1. stannous oxide in Pbcm: rev-vdW-DF2 volume 18.1 Å^3/atom; vs expt.: SnO (P4/nmm): volume = 17.46 Å³/atom (diffraction)
2. tantalum dioxyfluoride in P42/mmc, at 6 GPa: PBE (remark: doubtful) m_h* (harmonic average over directions) 2.198 mₑ
3. FeCl2 in C2/m: rev-vdW-DF2 (remark: not the ground state) volume 20.6 Å^3/atom; vs expt.: FeCl2 (R-3m): volume = 21.91 Å³/atom (diffraction)
4. C2SiTa in P3m1: PET-OMat-S (machine-learned potential) (remark: without LO-TO splitting) ω_max(Γ) 695 cm^-1
5. aluminum nitride in F-43m: PET-OMat-S+D3(BJ) (machine-learned potential) B_0 198 GPa; vs expt.: AlN (wurtzite, P63mc): bulk modulus = 202 GPa
6. Pt3Pd in Cmmm, -0.5% uniaxial strain along [100]: PBEsol average DOS within approximately ±0.2 eV of the Fermi level 1.830 states/eV per atom, E_strain 0.234 meV/atom, σ (uniaxial, tension positive) -1.020 GPa
7. PtSeTe in P3m1, at 1 GPa: PBE+D3(BJ) lattice constant a 3.915 Å, unit-cell edge length c 4.857 Å, density ρ 10.35 g/cm^3, mean nearest-neighbour distance 2.605 Å, shortest Se–neighbor distance in the first coordination shell 2.582 Å, longest Se bond length in the first coordination shell 2.582 Å
8. O10SbTa3 in Pm: LDA m_h* (harmonic average over directions) 2.163 mₑ
9. BGa3In2N6 in P3m1: GFN1-xTB (tight binding) volume 12.9 Å^3/atom
10. In2LaO6Sb in P-3m1, at 1.5 GPa: PBEsol volume change -1.035 %
11. Pb2HfTiO6 in Pmm2: PBEsol (remark: doubtful) longest O bond length in the first coordination shell 2.240 Å
12. In6Sn in C2/m: MACE-MPA-0 (machine-learned potential) (remark: doubtful: it relaxed to a cell whose proportions differ from the given one's by over 8%) volume 27.3 Å^3/atom
13. Be2Cl6Zn in C222: HSE06@PBE calculated lowest direct band-gap energy E_dir 6.291 eV
14. MnO3SSc2 in P-6m2: PET-OMat-S (machine-learned potential) (remark: doubtful: it relaxed to a cell whose proportions differ from the given one's by over 8%) Voigt–Reuss–Hill shear modulus 23.66 GPa, Young's modulus (Voigt–Reuss–Hill average) 60.86 GPa, elastic tensor component C11 193.6 GPa, elastic tensor component C12 95.72 GPa, elastic tensor component C13 -11.42 GPa, elastic tensor component C33 45.73 GPa
15. SrBaRhO4 in I4mm, +2.4% biaxial strain in the (001) plane: r2SCAN (remark: doubtful) average DOS within approximately ±0.2 eV of the Fermi level 0.477 states/eV per atom, DOS spin polarization near E_F -86.26 %, largest single-site spin moment (m_max) 0.705 μB
16. HInO2 in Pmn21: PBE (remark: doubtful) shortest H–neighbor distance in the first coordination shell 1.042 Å, longest H bond length in the first coordination shell 1.042 Å
17. O6SnSr2Ti in C2/m: PBE Ti-site bond length averaged over the 6 nearest neighbours 1.980 Å
18. KLiO in F-43m: PBE calculated lowest direct band-gap energy E_dir 2.596 eV
19. ordered Mg0.5Zn0.5O in Imma: r2SCAN energy relative to the R-3m ordering -1.206 meV/atom
20. ordered GaTe0.25Se0.5S0.25 in P3m1, P3m1 order with 25% unlike pairs: PBE+D3(BJ) volume 25.1 Å^3/atom
21. CuGaMg4O6 in P2/m: mBJ (remark: doubtful) m_h* (harmonic average over directions) 4.164 mₑ
22. fluorite-type nickel disilicide, +1.8% shear strain between [001] and [110]: GFN1-xTB (tight binding) (remark: without LO-TO splitting) ω_max(Γ) 195 cm^-1
23. ordered Zr0.25Ti0.75O2 in Cm: rigid-ion Morse (force field) volume 12.2 Å^3/atom
24. ordered Cs0.5Na0.5F in R-3m: PBE static ε_r 11.4
25. AgLiO in P4/mmm, at 2.5 GPa: r2SCAN volume 11.6 Å^3/atom
26. CdO7Si2Sn in C2: MACE-MPA-0 (machine-learned potential) volume 12.4 Å^3/atom
27. BaIrMgO4 in I4mm: PBE magnetic moment 0.14 Bohr magnetons per atom
28. Br2ITl3 in P-6m2: PBEsol (remark: without LO-TO splitting) ω_max(Γ) 109 cm^-1
29. B3N4Sb in Imm2: PBE+D3(BJ) density ρ 3.342 g/cm^3, mean nearest-neighbour distance 1.480 Å, lattice constant a 2.637 Å, lattice constant b 12.88 Å, unit-cell edge length c 6.150 Å, Sb-site bond length averaged over the 3 nearest neighbours 2.234 Å
30. Li2Mn3O8Zr in Cc: r2SCAN magnetic moment 0.00 Bohr magnetons per atom
31. gamma-silver(I) iodide: GFN1-xTB (tight binding) volume 36.0 Å^3/atom; vs expt.: volume = 34.31 Å³/atom (diffraction)
32. S4TiV in P-3m1, -0.8% biaxial strain in the (0001) plane: PBE+D3(BJ) average DOS within approximately ±0.2 eV of the Fermi level 0.433 states/eV per atom, DOS spin polarization near E_F 6.38 %, largest single-site spin moment (m_max) 0.561 μB, E_strain 1.161 meV/atom, direction-averaged in-plane stress σ_ip (positive for tension) -1.216 GPa